{"formula": "InAu₂Sb", "sg": "No. 47", "xc": "OFR2", "Fermi velocity averaged over the Fermi surface [10⁵ m/s]": 10.24}
{"formula": "Li₃GaI₄", "sg": "No. 139", "xc": "LDA", "directionally averaged hole effective mass (harmonic mean) [m_0]": 0.194, "Hill shear modulus [GPa]": 14.56, "E_VRH [GPa]": 36.55, "elastic constant C11 [GPa]": 54.57, "elastic constant C12 [GPa]": 7.43, "elastic constant C13 [GPa]": 10.96}
{"formula": "SrMnSn", "sg": "No. 129", "xc": "rev-vdW-DF2+SOC", "remark": "not the ground state", "total magnetic moment per atom [Bohr magnetons per atom]": 1.26}
{"formula": "KCaBiI₆", "sg": "No. 149", "xc": "PBEsol", "compression modulus [GPa]": 10}
{"formula": "ZrAu₂Ga", "sg": "No. 139", "xc": "PET-OMAD-S (machine-learned potential)", "remark": "without LO-TO splitting", "highest optical phonon frequency at Γ [1/cm]": 168}
{"formula": "V₄Ni", "sg": "No. 12", "case": "biaxial ε_∥ = -3%, (001) plane", "xc": "MEAM (force field)", "remark": "without LO-TO splitting", "highest optical phonon frequency at Γ [1/cm]": 347}
{"formula": "trirubidium arsenate", "sg": "No. 173", "xc": "PBEsol", "electron band mass [m_0]": 0.56}
{"formula": "K2SnHfTe4", "sg": "P2/m", "xc": "r2SCAN", "highest zone-center phonon frequency of the computed cell [1/cm]": 147.5}
{"formula": "Mg₂Hg₂SSe₃", "sg": "No. 156", "xc": "PET-OMat-S+D3(BJ) (machine-learned potential)", "remark": "without LO-TO splitting", "highest optical phonon frequency at Γ [1/cm]": 350}
{"formula": "Cd₂AgInS₄", "sg": "No. 8", "xc": "HSE06", "computed E_gap [eV]": 1.26}
{"formula": "Ba2ScTaO6", "sg": "P4/mmm", "xc": "r2SCAN", "computed E_gap [eV]": 3.40, "measured": "Ba2ScTaO6 (Fm-3m): band gap = 4.66 eV (powder, diffuse reflectance)"}
{"formula": "Tl₂Ga₂S₃Te", "sg": "No. 156", "xc": "HSE06+D3(BJ)", "computed smallest direct gap [eV]": 0.659, "directionally averaged hole effective mass (harmonic mean) [m_0]": 0.220}